DFT results

With GGA-PBEsol, we obtain for HfTiMoN3 [P3m1] (-3% biaxial strain in the (11-20) plane) a unit-cell parameter a of 3.020 Å, a cell parameter along the c axis of 7.290 Å, a theoretical density of 10.19 g cm⁻³, a ⟨dNN⟩ of 2.085 Å, a shortest Hf nearest-neighbour distance of 2.134 Å and a distance from Hf to its farthest first-shell neighbor of 2.214 Å. Calculations on an isolated sheet of Bi2Se2Te (-1.6% biaxial strain in its plane) with HSE06@PBE yield a calculated band gap Eg of 1.84 eV. With MACE-MPA-0 (machine-learned potential), we obtain for Nb2IrNiSi2 [R-3m] a formation energy of -0.22 eV atom⁻¹. Calculations on an isolated sheet of ZnGeI4 with GGA-PBEsol yield an ionisation energy of 5.61 eV. With Tersoff (force field), we obtain for zinc-blende SiGe [F-43m] (-1.5% biaxial strain in the (001) plane) a lowest optical phonon frequency at Γ (imaginary shown as negative) of 447.7 cm⁻¹. Calculations on MnO2 [Pnnm] (+3% uniaxial strain along [001]) with MACE-MPA-0 (machine-learned potential) (remark: doubtful) yield a V/N of 9.9 Å³ per atom. Experiment gives unstrained MnO2 (P42/mnm) a volume of 9.30 Å³/atom (diffraction). With GGA-PBE, we obtain for W2MoO9 [Cmmm] (+1% uniaxial strain along [100]) an energy relative to the unstrained structure of 1.501 meV atom⁻¹ and a uniaxial stress σ (positive in tension) of 3.400 GPa. Calculations on ZrSi3Ge4 [P3m1] with PET-OMat-S (machine-learned potential) yield a V/N of 23.6 Å³ per atom. Calculations on HfPtS4 [P2/m] (+0.8% uniaxial strain along [001]) with DFT-LDA (remark: doubtful) yield a directional harmonic mean hole mass ⟨1/mh*⟩⁻¹ of 0.588 m0. Calculations on PdSe2 [Pa-3] with SevenNet-0 (machine-learned potential) yield a longitudinal wave speed cL in a polycrystal of 3.329 km/s, a transverse sound velocity vt of the polycrystalline aggregate of 0.866 km/s and a θD from elastic constants of 107.9 K. Calculations on VNbO4 [Cmmm] (spins alternating (001) planes) with GGA-PBEsol yield a total magnetic moment per atom of 0.00 Bohr magnetons per atom. Calculations on ordered In0.5Ga0.25Al0.25N [Pm] with HSE06@PBE yield a calculated band gap Eg of 1.73 eV. Calculations on W2Nb3 [Fmmm] with PET-MAD-S 1.6 (machine-learned potential) yield a Voigt–Reuss–Hill shear modulus of 57.41 GPa, an E_VRH of 152.7 GPa, a Poisson's ratio (Voigt–Reuss–Hill average) of 0.330, a longitudinal wave speed cL in a polycrystal of 4.265 km/s, a transverse sound velocity vt of the polycrystalline aggregate of 2.149 km/s and a θD from elastic constants of 277.5 K. With DFT-LDA, we obtain for TlNiO3 [R3c] (remark: doubtful: it includes the strain energy of another functional's geometry) a formation energy of -0.88 eV atom⁻¹. With PET-MAD-S 1.6 (machine-learned potential), we obtain for SiC [R-3m] an elastic tensor component C44 of 97.69 GPa. Calculations on TiReS4 [P-6m2] with PBE+D3(BJ) yield a density of states within about 0.2 eV of the Fermi energy of 0.624 states/eV per atom, a spin polarisation of the electronic states near the Fermi level of 36.88 % and a maximum local spin moment of 0.335 μ_B. With revPBE, we obtain for Sr2AlTaO6 [P4/mmm] (remark: doubtful) a directional harmonic mean hole mass ⟨1/mh*⟩⁻¹ of 1.289 m0. With GGA-PBEsol, we obtain for Ni4MgSi [P-6m2] a formation energy of -0.28 eV atom⁻¹. With PBE+D3(BJ), we obtain for ZrSnSe4 [P-3m1] (+1% biaxial strain in the (0001) plane) an energy relative to the unstrained structure of 1.761 meV atom⁻¹ and an average in-plane stress (tensile positive) of 1.251 GPa. Calculations on TaAl2 [P6_222] (at 12 GPa) with MACE-MPA-0 (machine-learned potential) yield a V/N of 15.5 Å³ per atom. Calculations on Fe2P-type Pt2Ge (+1.5% uniaxial strain along [1-100]) with GGA-PBEsol yield a density of states within about 0.2 eV of the Fermi energy of 0.219 states/eV per atom. Calculations on Sr3AsBi [Pm-3m] (at 1.5 GPa) with GGA-PBEsol yield a V/N of 37.3 Å³ per atom. With SevenNet-l3i5 (machine-learned potential), we obtain for RhIrNiAl [R3m] a V/N of 13.5 Å³ per atom. With SevenNet-0 (machine-learned potential), we obtain for Cu2GaScO4 [P-3m1] a Voigt–Reuss–Hill shear modulus of 37.61 GPa, an E_VRH of 103.3 GPa, an elastic tensor component C11 of 178.6 GPa, an elastic tensor component C12 of 82.14 GPa, an elastic tensor component C13 of 97.83 GPa and an elastic tensor component C33 of 393.4 GPa.